Simulation summary

r²SCAN run on GeSi9C10 (space group P3m1), (10-11) surface (remark: may be polar) finished: surface energy = 3.67 J/m²
r²SCAN, from the Fermi surface run on Cu2Au (space group Cmmm, no. 65) finished: average plasma frequency = 7.78 eV
r²SCAN+U run on Ni2Pd3O8 (space group R-3m, no. 166) finished: compression modulus = 103 GPa
Boltzmann equation in r²SCAN run on Ruddlesden-Popper Ba2ZrO4 finished: coherence fraction κC/(κP + κC) at 300 K from r2SCAN BTE calculations = 8.31 %, ratio of maximum to minimum directional lattice thermal conductivity at 300 K from the Boltzmann transport equation with the r2SCAN functional = 1.34, minimum over directions of the r2SCAN lattice thermal conductivity (LTC) at 300 K = 2.90 W/m-K, mean relative phonon linewidth at 300 K (BTE, r2SCAN) = 4.47 %, average κL at 300 K (BTE, r2SCAN) = 3.61 W/m-K
r²SCAN run on MgAl2Zr6N9 (space group R3m, no. 160) finished: reflectance difference between polarizations at 555 nm = 2 points
r²SCAN run on Hf13Zr4C8 (space group P3m1, no. 156) finished: density ρ = 11.12 g/cm³, energy relative to competing phases = 46 meV/atom, atomization energy per atom = 7.40 eV atom⁻¹, DOS at EF = 0.50 per eV per atom
r²SCAN run on Hf2CN (space group P4/mmm) finished: enthalpy of formation = -1.58 eV atom⁻¹
r²SCAN run on Sc4As3S (space group Cmmm, no. 65) finished: phonon-limited resistivity at 300 K along the most conductive direction (r2SCAN, with any spin-orbit correction) = 16.15 uOhm cm
a photodiode's simulation (drift-diffusion from r²SCAN+rVV10 and HSE06, with an input set by hand) run on rocksalt barium selenide (space group Fm-3m, no. 225), wavelength: 355, thickness: 2000, diameter: 80, bias: 5, gap: HSE06, bands: semilocal, shift: 0.61 (remark: with an input set by hand) finished: QE at 355 nm = 0.00 %, product of 3 dB bandwidth and QE = 0.00 GHz
optB86b-vdW run on germanium monosulfide (space group P21/m, no. 11) finished: computed energy band gap = 0.26 eV; vs experimental value: GeS (Pnma): band gap 1.59 eV (single crystal, room-temperature absorption)
Boltzmann equation in PET-MAD, on a structure that the potential relaxed and DFT didn't run on yttrium oxyorthogermanate (space group C2/m, no. 12), temperature: 300 finished: fractional contribution of the wave-like channel to κph at T = 300 K from the BTE using a machine-learning potential (MLP) = 3.50 %, fraction of the scattering of heat-carrying phonons arising from four-phonon (4ph) processes at 300 K in a Boltzmann transport calculation with a machine learning interatomic potential (MLIP) = 2.5 %, cutoff MFP giving half of the total lattice thermal conductivity at 300 K by the BTE with a machine-learned force field = 67.3 nm, a-axis lattice thermal conductivity at 300 K (BTE, machine-learned potential) = 10.21 W/m-K, κ_lat along the b axis at 300 K from the phonon Boltzmann equation with a machine-learned potential = 14.84 W/m-K, lattice thermal conductivity along the c axis at 300 K (BTE, MLIP) = 15.16 W/m-K
r²SCAN+rVV10, from the Fermi surface run on Ge4O3F9 (space group R3) finished: average plasma frequency = 0.28 eV
GGA-PBEsol run on Zr3Al2 (space group P42/mnm) finished: enthalpy of formation = -0.40 eV atom⁻¹; vs experimental value: formation enthalpy -245 kJ/mol (tetragonal Al2Zr3 type (tP20), 298 K, solution calorimetry in liquid Al)
r²SCAN run on trirutile Ta2VO6 (remark: without LO-TO splitting) finished: top zone-centre optical mode = 831 cm⁻¹
PBE0 run on Ca3ZrTi2Si3O15 (space group C2/c) finished: enthalpy of formation = -3.23 eV atom⁻¹
r²SCAN run on NaCuSiS3 (space group Cc), (20-1) surface finished: surface energy = 0.38 J/m²
r²SCAN run on CuFe2InSe4 (space group I-42m), (110) surface finished: surface energy = 0.40 J/m²
PBEsol, with HSE06's band energies run on La3BiS6 (space group R-3, no. 148) finished: relative contribution of acoustic modes to the resistivity of holes, to the nearest 5% = 0.00 %, momentum relaxation time τm for holes = 6 fs, c-axis hole mobility (tetragonal, trigonal or hexagonal crystal) = 10 cm² V⁻¹ s⁻¹, hole mobility along the highest-mobility axis (full matrix elements) = 10 cm² V⁻¹ s⁻¹, p-type Seebeck coefficient magnitude predicted by that model for 10¹⁸ carriers/cm³ = 570 μV K⁻¹, hole density-of-states effective mass (HSE06 bands) = 2.66 m₀
r²SCAN, on the structure from HSEsol run on ordered Mg0.9375Cd0.0625Te2 (space group R-3, no. 148) finished: ion-clamped dielectric constant from the r2SCAN meta-GGA = 8.94
r²SCAN run on Li2IrAg (space group Fm-3m) finished: enthalpy of formation = 0.10 eV atom⁻¹
r²SCAN run on ZnBe3Te4 (space group I-43m, no. 217) finished: enthalpy of formation = -0.48 eV atom⁻¹
r²SCAN run on delafossite CuCoO2 (space group R-3m) finished: electronic contribution to the dielectric constant from r2SCAN = 10.44
HSE run on Sc(C2H3O3N2)(OH)F (space group P-1, no. 2) finished: enthalpy of formation = -1.46 eV atom⁻¹
r²SCAN run on CsK2Fe8Te8 (space group Immm, no. 71) finished: largest local moment = 3.13 Bohr magnetons, saturation magnetization = 0.00 T, modulus of the electron spin polarization P(EF) = 0.00 %, E(lowest non-FM order) − E(FM) = -111 meV per magnetic atom